Computed values

## BaB₂PbO₆ (R3̄)
DFT-HSE06 results
a: 5.094 Å
c-axis lattice parameter: 18.20 Å
theoretical density: 5.630 g/cc
average nearest-neighbor distance ⟨dNN⟩: 1.586 Å

## delafossite PdCoO2 (R-3m), at 5 GPa
DFT-r2SCAN results
a: 2.801 Å
c-axis lattice parameter: 17.69 Å
theoretical density: 8.182 g/cc
average nearest-neighbor distance ⟨dNN⟩: 1.907 Å
smallest first-neighbour distance of oxygen: 1.881 Å
distance from O to its farthest first-shell neighbor: 1.987 Å
expt.: PdCoO2 (3R delafossite, R-3m) at ambient pressure: a = 2.83, c = 17.73 Å (300 K)

## WMoS₃Se (P3m1), under 4 GPa
r²SCAN+D3(BJ) results
a: 3.168 Å
c-axis lattice parameter: 11.99 Å
theoretical density: 7.245 g/cc
average nearest-neighbor distance ⟨dNN⟩: 2.412 Å
smallest first-neighbour distance of tungsten: 2.392 Å
distance from W to its farthest first-shell neighbor: 2.507 Å

## Ga₂Al₃As₅ (I4̄m2)
DFT-r2SCAN results
a: 4.016 Å
c-axis lattice parameter: 28.32 Å
theoretical density: 4.326 g/cc
average nearest-neighbor distance ⟨dNN⟩: 2.456 Å

## akimotoite (magnesium metasilicate) (R3̄)
DFT-r2SCAN results
a: 4.731 Å
c-axis lattice parameter: 13.56 Å
theoretical density: 3.805 g/cc
average nearest-neighbor distance ⟨dNN⟩: 1.810 Å
smallest first-neighbour distance of magnesium: 1.992 Å
distance from Mg to its farthest first-shell neighbor: 2.171 Å
expt.: a = 4.735, c = 13.576 Å (akimotoite (ilmenite type), 298 K, after decompression from high-pressure run), density = 3.81 g/cm³ (ilmenite)

## FeSi-type PtAl, [111] axis strained uniaxially by +3.6%
DFT-r2SCAN results
a: 4.902 Å
theoretical density: 12.54 g/cc
average nearest-neighbor distance ⟨dNN⟩: 2.594 Å
smallest first-neighbour distance of platinum: 2.589 Å
distance from Pt to its farthest first-shell neighbor: 2.717 Å
mean lateral strain ε_lat: -1.100 %
expt.: unstrained PtAl (FeSi type, P213): a = 4.866 Å; unstrained PtAl (P213): density = 12.8 g/cm³ (X-ray)

## Sn2GePb5 (Pm)
DFT-PBEsol results
a: 8.173 Å
unit-cell parameter b: 4.695 Å
c-axis lattice parameter: 8.220 Å
theoretical density: 7.513 g/cc
average nearest-neighbor distance ⟨dNN⟩: 2.810 Å
angle β between the conventional lattice vectors a and c: 109.4 degrees

## GaAl₃P₃Sb (P3m1)
DFT-r2SCAN results
a: 3.974 Å
c-axis lattice parameter: 13.16 Å
theoretical density: 3.369 g/cc
average nearest-neighbor distance ⟨dNN⟩: 2.406 Å